## 2H-tungsten disulfide (space group P6₃/mmc), sheet, 1 layer
HSE06 results
calculated minimum direct energy gap: 2.365 eV
experimental value: WS2 (P63/mmc): smallest direct gap = 1.97 eV (roughly, as the A exciton's energy, at an unstated temperature, by spectroscopic ellipsometry, on exfoliated multilayer flakes)

## MoSeTe (space group P3̄m1), sheet, 4 layers
PBE+D3(BJ) results
cleavage energy Ecl: 0.56 J m-2

## NbHf₂CN₂ (space group P3m1), neutral carbon self-interstitial, 24-atom cell
GGA-PBEsol results
electronic DOS in a window of about ±0.4 eV centered on the Fermi energy: 0.282 states/eV per atom

## VTiTaHfSi₈ (space group Cm)
PET-MAD-S 1.6 (machine-learned potential) results
G_VRH: 92.77 GPa
VRH-averaged elastic modulus E: 227.8 GPa
maximum zone-centre vibrational frequency of the computational cell: 479.0 cm⁻¹
mixing enthalpy with respect to Cm Hf₂TiVSi₈ and Cm Ta₂TiVSi₈: 2.516 meV atom⁻¹

## BiSbSTe₂ (space group R3m), neutral antimony antisite on the bismuth site, 35-atom cell
PBE+D3(BJ) results
average displacement of first-nearest-neighbor atoms away from the defect site: -0.049 angstrom
max. displacement of host atoms: 0.079 angstrom

## tin disulfide (space group Fd3̄m), (001) surface plane, 7.9 Å film
HSE06@PBE results
conduction band minimum below the vacuum level: 4.68 eV
experimental value: SnS2 (2H polytype, hexagonal layered, P-3m1): electron affinity = 4.16 eV (single crystal, (001) face, 300 K, IPES and XPS secondary electron cut-off)

## cubic barium zirconate, nitrogen atom occupying an oxygen lattice site, 8.33% N
GGA-PBEsol results
remark: doubtful
largest on-site spin moment: 0.434 μ_B

## MgCdZn2O4 (space group Amm2), (010) surface, 3.9 Å film
HSE06 results
remark: doubtful
work function: 5.82 eV

## Ni₂Pt, (110) film, about 8 Å thick ({100} on the underlying cubic axes), with Pd for the outermost Pt
GGA-PBEsol results
average distance from each atom to its closest neighbor: 2.411 angstrom
z_max − z_min of the atomic positions: 5.729 angstrom
dNN between a substituted site and the rest of the film: 2.638 angstrom

## Pb₆S₅Se (space group C2/m), (100) surface plane, 12.6 Å film
GGA-PBE results
IP: 4.36 eV

## ScInSi2O7 (space group C2), neutral O vacancy (site 3 of 4), 33-atom cell, from the pure elements
GGA-PBE results
formation energy E_f: 5.14 eV

## SrSnMoO6 (space group P312), (11-20) surface, 8.0 Å film
HSE06@PBE results
conduction band minimum below the vacuum level: 5.04 eV

## Cd₂MgS₂Se (space group Cm), bromine atom occupying a sulfur lattice site (next to 3 Cd and 1 Mg), under -2.4% of biaxial strain in the (11-20) plane (on the ordered crystal's own axes), 1 in 8
PET-OMat-S (machine-learned potential) results
substitutional energy: 0.63 eV

## Pt₃NiSi₄ (space group Pm)
AM05 results
atomic volume: 14.1 Å³ per atom

## sodalite-type magnesium oxide, (001) surface plane, 9.4 Å film
revTPSS results
calculated bandgap energy: 0.86 eV
experimental value: bulk MgO (Fm-3m): band gap = 7.8 eV

## ordered InP₀.₅Sb₀.₅ (space group P4̄m2), neutral vacancy on the antimony sublattice, 32-atom cell
GGA-PBEsol results
calculated largest spacing between adjacent energy levels near the Fermi level: 0.245 eV
calculated HOMO-LUMO gap: 0.000 eV

## β-gallium selenide (space group P6₃/mmc), sheet, 2 layers
LDA results
conduction band minimum below the vacuum level: 4.09 eV
experimental value: GaSe (phase not stated): electron affinity = 3.35 eV

## LaSc₃N (space group Pm3̄m)
GGA-PBE results
electronic DOS in a window of about ±0.4 eV centered on the Fermi energy: 1.102 states/eV per atom

## Hf2InC MAX phase (space group P63/mmc), P substituting for C, 1 in 8
LDA results
substitutional energy: 0.58 eV

## CdSnSe₂ (space group P4/mmm), indium atom occupying a cadmium lattice site, 1 in 8
PET-OMat-S (machine-learned potential) results
substitutional energy: -0.01 eV

## WRuO4 (space group Cmmm), (010) surface, 10.3 Å film
GGA-PBEsol results
average distance from each atom to its closest neighbor: 1.943 angstrom
slab thickness d between the centres of the outermost atoms: 9.543 angstrom
shortest nearest-neighbor distance: 1.925 angstrom

## SnFe₃, (0001) film, about 8 Å thick, with Re for the outermost Sn
GGA-PBE results
remark: doubtful
calculated bandgap energy: 0.00 eV

## BiNbCl (space group P3m1), sheet, 2 layers
GGA-PBE results
remark: doubtful
work function: 3.74 eV

## Ru2CoNiAl4 (space group Cmmm), Ir substituting for Ru, 25% Ir
r²SCAN results
electronic DOS in a window of about ±0.4 eV centered on the Fermi energy: 0.382 states/eV per atom

## aluminum sulfide (space group R3̄c)
r2SCAN+rVV10 results
formation enthalpy: -1.30 eV atom⁻¹
experimental value: Al2S3 (P61): formation enthalpy = -172.9 kcal/mol (298 K, combustion microbomb calorimetry)

## 1T-titanium diselenide, sheet, 4 layers
optB88-vdW results
cleavage energy Ecl: 0.43 J m-2

## ZnSiN2 (space group R3m), Cu substituting for Zn, 1 in 7
revPBE+D3(BJ) results
total magnetic moment per cell: 1 μ_B
largest on-site spin moment: 0.340 μ_B

## zinc-blende gallium phosphide (space group F4̄3m)
PET-MAD-S 1.6 (machine-learned potential) results
formation enthalpy: -0.52 eV atom⁻¹
experimental value: formation enthalpy = -102 kJ/mol (cubic)

## InGa2Al3P2N4 (space group Cm)
PET-MAD-S 1.6 (machine-learned potential) results
atomic volume: 14.4 Å³ per atom

## Al₂B₃N₄P (space group Cm), neutral vacancy on the nitrogen sublattice (next to 2 B), 30-atom cell
GGA-PBEsol results
remark: doubtful
total magnetic moment per cell: 0.373 μ_B
largest on-site spin moment: 0.030 μ_B

## BiNi₂Y₂Sb (space group R3m), (112̄0) surface plane, 9.1 Å film
PBE+U results
remark: doubtful: it includes the strain energy of another functional's geometry
surface energy σ: 1.14 J m-2

## Co₂Rh (space group Immm), (001) surface plane, 7.7 Å film
GGA-PBEsol results
net magnetization: 1.42 μ_B/atom